First-principles data

zinc hafnium oxide (ZnHfO3) (R3c, No. 161) by r2SCAN+D3(BJ) -> static dielectric constant 26.3
ordered Y2Sc0.5Al0.5N3 (C2/m, No. 12) by r2SCAN+D3(BJ)+SOC (remark: doubtful: it includes the strain energy of another functional's geometry) -> formation energy -1.81 eV per atom
CoSbS4 (C2/m, No. 12) by LMBJ -> calculated smallest direct gap 1.355 eV
tin sulfide (SnS) (I41md, No. 109) by CHGNet 0.3.0 (machine-learned potential) -> volume 24.8 Å³ per atom [measured: SnS (Pnma): volume 24.19 Å³/atom (diffraction)]
zirconium titanium boride (ZrTi2B6) (R-3m, No. 166) by PET-OMat-S (machine-learned potential) -> shear modulus (Hill average) 228.2 GPa, Young's modulus (Hill average) 516.5 GPa, elastic constant C11 573.1 GPa, elastic constant C12 50.14 GPa, elastic constant C13 117.1 GPa, elastic constant C33 400.1 GPa
indium tungsten oxide (In6WO12) (R-3, No. 148) by r2SCAN -> volume 12.3 Å³ per atom [measured: volume 12.19 Å³/atom (diffraction)]
RuCu8 (I4/mmm), at 3 GPa by r2SCAN (remark: without LO-TO splitting) -> highest zone-center phonon frequency 245 cm⁻¹
scandium germanide (ScGe) (Cmcm, No. 63), +1.5% [001]/[100] shear strain by BLYP -> density of states within about 0.2 eV of the Fermi level 0.567 states/eV per atom, mean Fermi velocity 4.015 10⁵ m/s, energy relative to the unstrained cell 1.117 meV/atom, shear stress 1.184 GPa
ordered NaAl0.5Ga0.5S1.5Te0.5 (P1, No. 1) by PBEsol -> volume 24.7 Å³ per atom
intermetallic SrYAl4 (I-4m2, No. 119) by HSE06 -> volume 24.8 Å³ per atom
lanthanum nickel aluminum germanide (LaNiAl4Ge2) (R-3m, No. 166), +1% (0001) biaxial strain by r2SCAN -> strain normal to the (0001) plane -0.513 %
ordered In0.125Al0.875As0.625P0.375 (R3m, No. 160) by PBEsol -> formation energy -0.43 eV per atom